| compound | space group | case | functional | remark | result | experiment |
|---|---|---|---|---|---|---|
| C15 LaFe2 | Fd-3m | - | r2SCAN+rVV10 | - | energy of formation 0.21 eV/atom | - |
| Ba2IrPtSe6 | Fm-3m, no. 225 | - | r2SCAN | - | density 7.328 g/cm³; mean distance to the nearest neighbour 2.727 Å; lattice constant a 10.10 Å; mean distance from the Se site to its 2 nearest neighbours 2.524 Å | - |
| LuAu2 | P6/mmm, no. 191 | uniaxial ε_[0001] = +3.6%, ε_⊥ = 0 | vdW-DF-cx | - | density of states within about 0.2 eV of the Fermi level 0.594 states/eV per atom; mean Fermi velocity 6.111 10⁵ m/s; uniaxial stress, positive in tension 5.031 GPa | - |
| ZrNbCAs | P-3m1, no. 164 | - | r2SCAN | - | volume 15.3 Å³/atom | - |
| anti-K2NiF4-type Ca4As2O | - | biaxial ε_∥ = +0.75%, (100) plane | r2SCAN | - | volume 23.0 Å³/atom | - |
| Nb2MoWS8 | Pmm2, no. 25 | - | r2SCAN+D3(BJ) | - | density of states within about 0.4 eV of the Fermi level 0.461 states/eV per atom | - |
| Mg2Cd4Se4TeS | Cm, no. 8 | - | PET-OMat-S (machine-learned potential) | without LO-TO splitting | top optical phonon 311 cm-1 | - |
| C10H6Br2AgAt4N2 | P-1, no. 2 | external pressure of 1 GPa | HSE06+D3(BJ) | - | calculated band gap 0.00 eV | - |
| thortveitite-type Mg2As2O7 | C2/m, no. 12 | uniaxial ε_[010] = +2%, ε_⊥ = 0 | r2SCAN | - | hole mass (harmonic mean over directions) 1.454 m_e; median energy of the optical transitions 11.05 eV; energy relative to the unstrained cell 2.166 meV/atom; uniaxial stress, positive in tension 3.362 GPa | - |
| Cs4ZnCdSb2H2 | Pm, no. 6 | uniaxial ε_[001] = +1%, ε_⊥ = 0 | PBEsol0 | - | calculated band gap 2.50 eV | - |
| TiNbMo2O6 | R3 | - | r2SCAN | - | density 6.409 g/cm³; mean distance to the nearest neighbour 2.028 Å; lattice constant a 5.000 Å; lattice constant c 15.39 Å; mean distance from the Nb site to its 6 nearest neighbours 2.155 Å | - |
| Bi2TeO6 | Aea2 | +0.75% biaxial strain in the (001) plane | r2SCAN | - | lattice constant a 5.425 Å; lattice constant b 16.82 Å; lattice constant c 5.374 Å; density 8.689 g/cm³; mean distance to the nearest neighbour 2.047 Å; shortest distance from O to its first shell of neighbours 1.874 Å | - |
| Cd4ZnSe3STe | C2, no. 5 | Imm2 configuration, 40% heteroatomic pairs | Stillinger-Weber (force field) | - | volume 27.1 Å³/atom | - |
| YAgSe2 | C2/m | on the lattice of YAgS2 | HSE06 | - | calculated smallest direct gap 2.323 eV | - |
| brannerite-type ZnV2O6 | C2/m, no. 12 | - | PBEsol | - | calculated smallest direct gap 2.221 eV | smallest direct gap 2.6 eV (powder, diffuse reflectance) |
| PdAuAg2Ga6 | P2, no. 3 | - | MACE-MPA-0 (machine-learned potential) | - | bulk modulus 63 GPa | - |
| Ta4VB6 | Cmmm, no. 65 | - | r2SCAN | - | density of states within about 0.4 eV of the Fermi level 0.293 states/eV per atom | - |
| NbSn2 | P6422, no. 181 | - | LDA | - | density of states within about 0.2 eV of the Fermi level 0.567 states/eV per atom | - |
| C2Cl2FNS | P212121 | +1.2% biaxial strain in the (001) plane | rVV10 | - | volume 19.5 Å³/atom | unstrained C2Cl2FNS (P212121): volume 20.56 Å³/atom (193 K, diffraction) |
| MgGe2O5 | Cmcm | - | MACE-MPA-0 (machine-learned potential) | - | shear modulus (Hill average) 70.61 GPa; Young's modulus (Hill average) 184.2 GPa; Poisson's ratio (Hill average) 0.304; longitudinal speed of sound in a polycrystal 7.318 km/s; transverse speed of sound in a polycrystal 3.882 km/s; elastic Debye temperature 579.8 K | - |
| Pb2HgSeTe2 | I4/mmm, no. 139 | - | OFR2 | - | calculated band gap 0.00 eV | - |
| high-pressure UO3 | - | - | r2SCAN | - | volume 13.5 Å³/atom | UO3 (Pm-3m): volume 18.06 Å³/atom (diffraction) |
| Sc2Bi2Sb2S9 | Cm, no. 8 | - | PET-OMAD-S+D3(BJ) (machine-learned potential) | without LO-TO splitting | top optical phonon 327 cm-1 | - |
| AuRh7 | Fm-3m, no. 225 | [110] axis strained uniaxially by +2.4% | r2SCAN | - | density of states within about 0.2 eV of the Fermi level 1.622 states/eV per atom; energy relative to the unstrained cell 7.539 meV/atom; uniaxial stress, positive in tension 6.809 GPa | - |
| SrPdBr6 | R-3, no. 148 | - | LDA | - | calculated smallest direct gap 0.887 eV | - |
| Nb2TaN3 | I4/mmm, no. 139 | - | LAK | doubtful: it includes the strain energy of another functional's geometry | energy of formation -0.96 eV/atom | - |
| Ta5Cr2 | R-3m, no. 166 | - | PET-OMat-S (machine-learned potential) | without LO-TO splitting | top optical phonon 239 cm-1 | - |
| AuYO2 | C2/m, no. 12 | in the AuBiO2 lattice | LDA | doubtful | hole mass (harmonic mean over directions) 1.127 m_e | - |
| Pt2Ni3TiAl6 | Amm2, no. 38 | [100] axis strained uniaxially by +2.25% | r2SCAN | - | longest distance from Pt to its first shell of neighbours 3.263 Å | - |
| CsNaO2 | C2/c, no. 15 | - | r2SCAN | - | energy of formation -1.13 eV/atom | - |
| Sc3PtGa5 | P-62m | - | mBEEF | - | density of states within about 0.2 eV of the Fermi level 0.240 states/eV per atom | - |
| PbSe | P63mc, no. 186 | - | rev-vdW-DF2 | - | shear modulus (Hill average) 11.79 GPa; Young's modulus (Hill average) 30.23 GPa; elastic constant C11 50.00 GPa; elastic constant C12 22.76 GPa; elastic constant C13 14.99 GPa; elastic constant C33 22.96 GPa | PbSe (Fm-3m): Young's modulus 65.2 GPa (300 K, ultrasonic pulse-echo); PbSe (rock salt, Fm-3m): shear modulus 25.3 GPa (ultrasonic sound velocity) |